Simulation summary

[DFT (PBEsol)] RhCoRu2Ni2 (Cm): mean atomic volume = 12 A^3/atom
[DFT-LDA] Kr (Fm-3m), at 6 GPa: mean atomic volume = 28 A^3/atom
[DFT (r2SCAN)] CaRu2BSi2 (P4/mmm): mean atomic volume = 15 A^3/atom
[DFT (PBEsol)] Ti-Co-Cu compound Ti6Co5Cu (Immm): mean atomic volume = 13 A^3/atom
[DFT (r2SCAN)] zinc copper oxide Zn7CuO8 (P4/mmm), (110)-plane biaxial strain: +2%: mean atomic volume = 10 A^3/atom
[MACE-MPA-0 (machine-learned potential)] YBa2Au3O6 (P4/mmm): mean atomic volume = 18 A^3/atom
[DFT-LDA] HBr phase III: mean atomic volume = 18 A^3/atom [measured: volume = 23.36 Å³/atom (diffraction)]
[MEAM (force field)] Pt (R-3m): mean atomic volume = 15 A^3/atom [measured: Pt (Fm-3m): volume = 15.08 Å³/atom (diffraction)]
[DFT (r2SCAN)] Ta2Cr3C2N3 (P3m1), (0001)-plane biaxial strain: -1.5%: mean atomic volume = 9 A^3/atom
[DFT (PBEsol)] PdCoNiAuIn6 (Pm), (001)-plane biaxial strain: +3%: mean atomic volume = 20 A^3/atom
[DFT (PBEsol)] Hf-Mn-Ir-Sn compound HfMnIrSn (F-43m): mean atomic volume = 16 A^3/atom
[PET-MAD-S 1.6 (machine-learned potential)] scandium bismuth selenide Sc2BiSe (Pmmn): mean atomic volume = 24 A^3/atom
[SCAN] Ti4Ru (R-3m): mean atomic volume = 16 A^3/atom
[DFT (PBEsol)] Ba-Ir-Ni-Zn compound Ba2IrNiZn6 (R-3m), uniaxial strain ∥ [1-100]: +2%: mean atomic volume = 21 A^3/atom
[SOGGA11] Sc-Pd compound Sc4Pd3 (R-3m): mean atomic volume = 21 A^3/atom
[hybrid DFT (HSE06)] MgGeO3 (R3), R3 order with 88% unlike pairs: mean atomic volume = 9 A^3/atom [measured: MgGeO3 (C2/c): volume = 10.88 Å³/atom (293 K, diffraction)]
[PET-OMat-S (machine-learned potential)] Mg-Y compound MgY2 (I4/mmm), (100)-plane biaxial strain: +0.75%: mean atomic volume = 29 A^3/atom
[DFT (r2SCAN)] Rh4BiP3S4 (R3), P1-type order, 50% pairs of dissimilar atoms: mean atomic volume = 16 A^3/atom
[HISS+SOC] Nb8CuNi3 (C2/m): mean atomic volume = 15 A^3/atom
[hybrid DFT (HSE06)] MgSnP2O8 (C2/m): mean atomic volume = 11 A^3/atom
[PET-MAD-S 1.6+D3(BJ) (machine-learned potential)] Ag2ZnSnSTe3 (Cm), (001)-plane biaxial strain: +2%: mean atomic volume = 29 A^3/atom
[r2SCAN+D3(BJ)] C4H10N4O2 (P-1), at 2 GPa: mean atomic volume = 7 A^3/atom [measured: C4H10N4O2 (P-1) at ambient pressure: volume = 8.77 Å³/atom (295 K, diffraction)]
[hybrid DFT (HSE06)] Sr-Pd-Al compound SrPdAl2 (P21/m): mean atomic volume = 23 A^3/atom
[DFT-LDA] hafnium titanium sulfide HfTiS4 (C2/m): mean atomic volume = 19 A^3/atom